cubic Pb3P4 (#215) by r2SCAN → E_f 0.33 eV/atom
SnMgSe2 (P63mc) by rVV10 (remark: without LO-TO splitting) → maximum zone-center phonon frequency (no LO-TO splitting) 293 cm⁻¹
cinnabar-type mercury oxide, +3% biaxial strain parallel to (11-20) by BLYP+D3(BJ) (remark: without LO-TO splitting) → maximum zone-center phonon frequency (no LO-TO splitting) 562 cm⁻¹
gamma′-trinickel aluminide, [001] axis strained uniaxially by +1% by EAM (force field) → atomic volume 11.0 Å³ per atom
tetragonal Rb2Mg2PAs (#99) by PBEsol → hole effective mass (harmonic mean over directions) 0.641 m₀, G_VRH 18.45 GPa, polycrystalline Young's modulus (Hill) 45.01 GPa, second-order elastic constant C11 68.26 GPa, second-order elastic constant C12 8.90 GPa
Ac4N2O3 (C2/m) by PBEsol → atomic volume 21.1 Å³ per atom
trigonal CaYCu2Ge2 (#164) by HSEsol → second-order elastic constant C33 79.62 GPa, second-order elastic constant C44 47.99 GPa, VRH Poisson's ratio 0.225, speed of sound (longitudinal, polycrystalline) 4.937 km/s, v_t (polycrystal) 2.940 km/s, Debye temperature from elastic wave velocities 362.1 K
hexagonal ordered Sn0.5Ge0.5 (#187), -3% strain along [0001], no Poisson relaxation by r2SCAN → density of states N(E) averaged over approximately E_F ± 0.2 eV 0.034 states/eV per atom, strain energy 11.29 meV per atom, σ (uniaxial, tension positive) -4.097 GPa
Ti3CN2 (I4/mmm) by PET-OMAD-S (machine-learned potential) → bulk elastic modulus 268 GPa
trigonal BaSr2TiSn2O9 (#156) by GW (G0W0@r²SCAN) → computed E_g 5.02 eV
SrTiPt2Ga (I-4m2), -1.5% biaxial strain in the (001) plane by r²SCAN-L → atomic volume 20.1 Å³ per atom
tetragonal Al3PAs2 (#119), -0.8% biaxial strain parallel to (110) by PET-OMat-S+D3(BJ) (machine-learned potential) → lowest zone-center optical phonon frequency (negative if imaginary) 83.82 cm⁻¹, mean κ_lat (T = 300 K) 46.01 W m⁻¹ K⁻¹, in-plane (⊥ c) lattice thermal conductivity at 300 K 50.70 W m⁻¹ K⁻¹, Tr(κ_L)/3 at 300 K with zero isotopic mass variance 46.01 W m⁻¹ K⁻¹
SrInN (P4/nmm) by MACE-MPA-0 (machine-learned potential) → G_VRH 30.80 GPa, polycrystalline Young's modulus (Hill) 76.97 GPa, second-order elastic constant C11 84.30 GPa, second-order elastic constant C12 27.64 GPa, second-order elastic constant C13 31.29 GPa, second-order elastic constant C33 118.5 GPa
K4CdAsP (R3m) by r²SCAN+rVV10 → atomic volume 36.5 Å³ per atom
cubic ScZrRuZn (#216) by PBEsol → unscreened plasma energy averaged over polarisation directions 4.106 eV, ρ_0λ averaged over transport directions 11.61 10⁻¹⁶ Ω m², VRH Poisson's ratio 0.365, speed of sound (longitudinal, polycrystalline) 5.110 km/s, v_t (polycrystal) 2.357 km/s, Debye temperature from elastic wave velocities 306.6 K
CdZn4Se5 (R3m), -1.5% biaxial strain in the (0001) plane by vdW-DF2 → computed minimum vertical band gap 0.324 eV [expt.: Cd0.2Zn0.8Se (alloy, zincblende, F-43m): band gap = 2.37 eV (film, 300 K, spectroscopic ellipsometry)]
tetragonal Ca2CuNiGe2 (#115) by r2SCAN → E_f -0.51 eV/atom
Zr2InN MAX phase by MACE-MPA-0 (machine-learned potential) → E_f -1.09 eV/atom
hexagonal YHfPt4Al2 (#187) by r2SCAN → bulk resistivity at room temperature 21.6 μΩ·cm
cubic BNbO4 (#216) by LDA → static dielectric constant ε_0 5.3
Cu2ZnSnSe4 (I-42m) by LDA (remark: doubtful: it includes the strain energy of another functional's geometry) → E_f -0.35 eV/atom [expt.: Cu2ZnSnSe4 (I-4): formation enthalpy = -391.91 kJ/mol (298 K, calorimetry from elements)]
CrGeSTe (R-3m) by r2SCAN (remark: doubtful: it relaxed to a cell whose proportions differ from the given one's by over 8%) → density of states N(E) averaged over approximately E_F ± 0.2 eV 0.341 states/eV per atom, spin polarization around the Fermi energy 100 %, highest spin moment of any atom 3.833 μ_B
orthorhombic ordered W0.25Mo0.75 (#65) by EAM (force field) → atomic volume 15.7 Å³ per atom
rhombohedral InAl6Sb7 (#160) by PBEsol → E_f -0.11 eV/atom